Calculated properties

Sm [P63/mmc] by DFT-PBE → density 6.466 g/cm³, mean NN distance 3.771 Å, lattice parameter a 3.817 Å, unit cell dimension c 6.120 Å, ⟨d⟩ from the Sm site to its 12 NNs 3.794 Å; vs observed: density = 7.353 g/cm³ (β, hcp, 723 K, phase stabilized by impurities), a = 3.663, c = 5.845 Å (β, hcp, phase stable above 734 C)
beta-quartz silica by Vashishta (force field) → average volume per atom 13.3 A^3/atom; vs observed: volume = 13.23 Å³/atom (diffraction)
trigonal Cr2PtSe2Te4 [P3m1, trigonal], under biaxial strain of +3% in the (0001) plane by optB88-vdW → DOS within ~0.2 eV of EF 0.458 states/eV per atom, spin polarization P close to the Fermi level 32.96 %, max. atomic spin moment ms 3.146 μ_B
tetragonal lead titanate [P4mm, tetragonal], under biaxial strain of +2.4% in the (001) plane by GW (G0W0 from PBE) → calculated electronic band gap 3.02 eV
MoVS4 [P-6m2], +1% biaxial strain in the (0001) plane by PBE+D3(BJ) → DOS within ~0.2 eV of EF 0.296 states/eV per atom, spin polarization P close to the Fermi level -45.11 %, max. atomic spin moment ms 0.706 μ_B
YAg2Al3 [P6/mmm] by PET-OMat-S (machine-learned potential) (remark: without LO-TO splitting) → ω_max(Γ) 319 1/cm
cubic titanium [Im-3m, cubic] by PET-OMat-S (machine-learned potential) → relative total energy (P6/mmm phase taken as zero) 106.0 meV per atom
ferruccite (NaBF4) [Cmcm], +1.2% shear strain between [010] and [001] by DFT (LDA) → calculated electronic band gap 8.28 eV
trigonal ordered AlAs0.5Sb0.5 [P3m1, trigonal], uniaxial strain ε = -1% along [0001] by DFT-r2SCAN → hole conductivity effective mass (directional harmonic mean) 0.258 m₀
tetragonal Zr2AgCuSi4 [P-4m2, tetragonal], uniaxial strain ε = +1% along [110] by DFT-PBEsol → lattice parameter a 3.734 Å, unit cell dimension c 9.128 Å, density 6.082 g/cm³, mean NN distance 2.610 Å, minimum distance from Si to its nearest neighbors 2.540 Å, maximum first-shell bond length around silicon 2.804 Å
rhombohedral strontium stannate [R-3, rhombohedral], uniaxial strain ε = -2% along [0001] by MACE-MPA-0 (machine-learned potential) → average volume per atom 15.1 A^3/atom; vs observed: unstrained SrSnO3 (Pnma): volume = 13.13 Å³/atom (diffraction)
half-Heusler IrMnSb, +2.25% biaxial (111) strain at constant perpendicular cell length by DFT-PBE → calculated electronic band gap 0.00 eV
orthorhombic ordered Ga0.875Al0.125Sb [Pmm2, orthorhombic], under biaxial strain of -0.8% in the (001) plane by DFT (LDA) → calculated electronic band gap 0.27 eV
rhombohedral Ge3Hf3N8 [R3, rhombohedral] by DFT-PBE → average volume per atom 13.7 A^3/atom
ordered W0.75Mo0.25O2, 2D sheet by DFT-PBEsol → valence band maximum below the vacuum level 6.46 eV
trigonal Ga2AlN3 [P3m1, trigonal], under biaxial strain of +1% in the (11-20) plane by DFT-PBEsol → calculated smallest direct gap 2.236 eV; vs observed: Ga2AlN3 (alloy, P63mc): band gap = 4.09 eV (film, photoluminescence peak)
hexagonal WSn3Te8 [P-6m2, hexagonal] by rVV10 → E_f 0.08 eV per atom
rhombohedral MgGePBi [R3m, rhombohedral] by revPBE (remark: doubtful) → DOS within ~0.2 eV of EF 0.393 states/eV per atom
monoclinic PbTe3S [Cm, monoclinic] by rev-vdW-DF2 → E_f -0.09 eV per atom
monoclinic ordered ZnSe0.5Te0.5 [P2, monoclinic] by DFT-r2SCAN → me* 0.10 m₀
K2Co2ZrO6 [C2/m] by PBE+U → E_f -2.14 eV per atom
tetragonal Zn2TiMnO6 [P4/mmm, tetragonal] by DFT (LDA) (remark: not the ground state) → average volume per atom 10.1 A^3/atom
ScBN2 [P4/mmm] by DFT-PBEsol → average volume per atom 9.1 A^3/atom
3R-copper aluminum oxide, under biaxial strain of +0.8% in the (0001) plane by WC → me* 0.64 m₀